Computed values

Crystal  Symmetry  System  Functional  Result  measured
Rh3Ge2  Cmcm  -  GGA-PBEsol  shear modulus G 75 GPa; Young modulus 202 GPa  -
LaSbSiO6  P-31c  -  HSE  calculated Eg 5.85 eV  -
MgAl2Nb4O10  Pnnm  -  HSE  calculated Eg 1.87 eV  -
Ru2TiGe  P63/mmc  -  r²SCAN  atomic volume 15.2 A^3/atom  -
In5SnSb3Te  P1  -  r²SCAN+rVV10  total magnetic moment per atom 0.00 Bohr magnetons per atom  -
Se8S  C2  (101) surface  r²SCAN+rVV10  E_surf 0.23 J m-2  -
Ca4Gd4Ti4Ta3NbO28  P2/m  -  r²SCAN  atomic volume 12.4 A^3/atom  -
CuO  Pbcm  -  r²SCAN+U with independent particles and r²SCAN+U's gap, at long wavelengths  static birefringence Δn (IPA) 0.596; static refractive index in the independent-particle approximation 2.70  CuO (C2/c): refractive index = 2.54 (extrapolated to infinite wavelength); CuO (tenorite, C2/c): size of the birefringence = 0.54 (single crystal)
Zn2Ge3O8  P4332  -  r²SCAN  atomic volume 10.7 A^3/atom  volume = 10.65 Å³/atom (diffraction)
Re8OsPt  Pm  -  r²SCAN  reflectivity at 58.4 nm (TDDFT) 45.8 %; reflectivity at 30.4 nm (TDDFT) 0.45 %; absorption length at 58.4 nm (TDDFT) 3.9 nm; absorption length at 30.4 nm (TDDFT) 29.0 nm  -
AlGe2Te  P-3m1  -  r²SCAN+rVV10  total magnetic moment per atom 0.00 Bohr magnetons per atom  -
BiMgCdAlTe2  P63mc  -  G₀W₀@r²SCAN, with spin-orbit coupling where it matters, at 300 K  DOS mass of holes mdh from G0W0 quasiparticle bands 0.33 m₀  -
CaZrO2  P63/mmc  temperature: 300  Boltzmann equation in r²SCAN  average lattice thermal conductivity at 300 K from the Boltzmann transport equation with r2SCAN 27.95 W/(m K); κ_lat along the lowest-conductivity axis (T = 300 K, BTE, r²SCAN) 20.38 W/(m K); lattice thermal conductivity anisotropy ratio κ_max/κ_min at 300 K (BTE, r2SCAN) 1.56; average relative linewidth ⟨Γ/ω⟩ at 300 K from the r2SCAN phonon Boltzmann equation 0.57 %; coherence fraction κC/(κP + κC) at 300 K from r2SCAN BTE calculations 0.54 %  -
HfTaONSe2  P21  -  r²SCAN+rVV10  atomic volume 15.7 A^3/atom  -
Hf3TaC4  Pm-3m  -  r²SCAN  shear modulus G 215 GPa; Young modulus 510 GPa  -
mullite-type GdMn2O5  -  -  r²SCAN  atomic volume 11.1 A^3/atom  volume = 11.14 Å³/atom (diffraction)
WAs2Te2  P3m1  -  r²SCAN+rVV10  shear modulus G 21 GPa; Young modulus 52 GPa  -
YGe2Si6O  R-3m  -  r²SCAN  a-axis lattice thermal conductivity at 300 K (r2SCAN, phonon BTE) 32.28 W/(m K); b-axis lattice thermal conductivity at 300 K from the Boltzmann transport equation with r2SCAN 32.28 W/(m K); lattice thermal conductivity κL in the c direction at 300 K from the phonon BTE with the r2SCAN functional 11.02 W/(m K); r2SCAN BTE mean free path Λ50 at 50% thermal conductivity accumulation at 300 K 77.6 nm; isotopically pure average lattice thermal conductivity at 300 K (r2SCAN, BTE) 27.82 W/(m K); r2SCAN BTE 4ph share of heat-carrying phonon scattering at T = 300 K 5.3 %  -
Tl2PtAs4Se8  P-1  temperature: 300  r²SCAN+rVV10  maximum directional lattice thermal conductivity at 300 K from the Boltzmann transport equation with r2SCAN 0.52 W/(m K); isotopically pure average lattice thermal conductivity at 300 K (r2SCAN, BTE) 0.36 W/(m K); r2SCAN BTE 4ph share of heat-carrying phonon scattering at T = 300 K 21.3 %; r2SCAN BTE mean free path Λ50 at 50% thermal conductivity accumulation at 300 K 5.8 nm; a-axis lattice thermal conductivity at 300 K (r2SCAN, phonon BTE) 0.52 W/(m K); b-axis lattice thermal conductivity at 300 K from the Boltzmann transport equation with r2SCAN 0.30 W/(m K)  -
K4SnSi7As12  C2/c  temperature: 300  Boltzmann equation in r²SCAN  average lattice thermal conductivity at 300 K from the Boltzmann transport equation with r2SCAN 0.91 W/(m K); κ_lat along the lowest-conductivity axis (T = 300 K, BTE, r²SCAN) 0.41 W/(m K); lattice thermal conductivity anisotropy ratio κ_max/κ_min at 300 K (BTE, r2SCAN) 2.86; mean relative phonon linewidth at 300 K (r2SCAN) 2.9 %; proportion of the phonon thermal conductivity due to interband tunnelling at 300 K in r2SCAN 28 %  -
Mn2FeO3  I-4m2  -  r²SCAN+U  K0 114 GPa  -
rutile NbO2  P42/mnm  (100) surface  r²SCAN+rVV10  WF 4.61 eV  -
Zn2InAsSe2  Imm2  -  r²SCAN+rVV10  atomic volume 24.4 A^3/atom  -
V6FeSi  Pm-3  -  r²SCAN  shear modulus G 102 GPa; Young modulus 261 GPa  -
CrAlP  I4mm  -  r²SCAN+rVV10  mass density 5.03 g/cm^3; decomposition energy ΔEd (compound minus competing phases) 179 meV/atom; cohesion energy 4.01 eV per atom  -
CsRbMgGeTe4  I-4  -  r²SCAN+rVV10  total magnetic moment per atom 0.00 Bohr magnetons per atom  -
Sc7ZrNb2N10  R-3m  spin-orbit: if heavy  r²SCAN  r2SCAN square-wire resistivity ρ (w = 8 nm, T = 300 K, any SOC correction included) 64.2 μΩ-cm  -
ZnHfTaN3  R3m  -  r²SCAN+rVV10  formation energy -1.25 eV per atom  -
Be2ClF7  Cc  -  BSE on r²SCAN  Cl K-edge XLD 1.43 Mb; energy of the first Cl K-edge peak below the conduction band minimum (BSE) 7.0 eV  -
LiAgTe  F-43m  (331) surface  r²SCAN+rVV10  E_surf 0.41 J m-2  -
orthorhombic MnAl6  -  -  r²SCAN  mass density 3.39 g/cm^3; decomposition energy ΔEd (compound minus competing phases) 16 meV/atom; cohesion energy 3.66 eV per atom; total density of states (TDOS) at EF 0.30 per eV per atom  density = 3.307 g/cm³ (X-ray)
CuAl3Sb2Te2  P-4m2  -  r²SCAN  shear modulus G 29 GPa; Young modulus 75 GPa  -